{"formula": "LiNaO2", "sg": "P63/mmc, hexagonal", "case": "H_i center", "xc": "r2SCAN, against HSE06's band edges", "donor CTL below the CB minimum [eV]": 3.56, "acceptor level of interstitial hydrogen above the valence-band maximum [eV]": 1.25, "depth of the defect's deepest level from the nearer band edge [eV]": 1.25}
{"formula": "monoclinic LaS2", "experiment": "LaS2 (Pnma): volume 22.93 Å³/atom (diffraction)", "xc": "r2SCAN", "mean atomic volume [Å³/atom]": 23.4}
{"formula": "TaBaSe3", "sg": "P63/mmc, hexagonal", "xc": "PBE", "ρ_calc [g cm⁻³]": 6.88, "energy above the lowest-energy combination of other phases [meV/atom]": 23, "crystal binding energy relative to isolated atoms [eV/atom]": 4.88, "DOS at E_F [per eV per atom]": 0.32}
{"formula": "negatively charged NV center with three back tin atoms in cubic SiC strained by (0%, 0%, −2%)", "xc": "VASP (PBE)", "axial zero-field splitting [MHz]": 1493, "¹³C isotropic hyperfine constant a at the C1 site [MHz]": 62.3, "dipolar part b of the ¹³C hyperfine tensor at C1 [MHz]": 20.9}
{"formula": "ZrNbSb", "sg": "I4/mmm", "xc": "r2SCAN", "ΔH_f [eV/atom]": -0.63}
{"formula": "FeLaGe3", "sg": "I4mm, tetragonal", "xc": "PBE", "ΔH_f [eV/atom]": -0.53}
{"formula": "NiCuBa2N2(100) surface", "sg": "P21/m, monoclinic", "xc": "r2SCAN", "surface formation energy [J m-2]": 0.49}
{"formula": "TlAsSe2", "sg": "P21, monoclinic", "experiment": "TlAsSe2 (P21/c): volume 27.29 Å³/atom (293 K, diffraction)", "xc": "r2SCAN", "mean atomic volume [Å³/atom]": 30.4}
{"formula": "Cr2N", "sg": "P-31m, trigonal", "case": "compare: mixture", "experiment": "volume 9.97 Å³/atom (diffraction), formation enthalpy -30.5 kcal/mol (298 K)", "xc": "PBEsol", "PBEsol equilibrium volume [Å³/atom]": 9.34, "formation energy calculated with the PBEsol functional [eV/atom]": -0.536, "largest atomic magnetic moment calculated with the PBEsol functional [μ_B]": 0.00}
{"formula": "GaReSi", "sg": "P4/nmm, tetragonal", "xc": "r2SCAN", "ΔH_f [eV/atom]": -0.33}
{"formula": "Al3Ba", "sg": "Cmcm, orthorhombic", "case": "H_i center", "xc": "r2SCAN", "binding energy for single-H insertion [eV]": 0.56, "effective volume of one added hydrogen atom [Å3]": -1.9, "change in total magnetization of the cell upon insertion of one H atom [μ_B]": 0.70}
{"formula": "Si: the Si(001) surface with 1 N, 1 O and 1 Si added, structure 770a1a", "xc": "Our DFT code (PBEsol)", "energy relative to the starting structure [eV]": 0.60}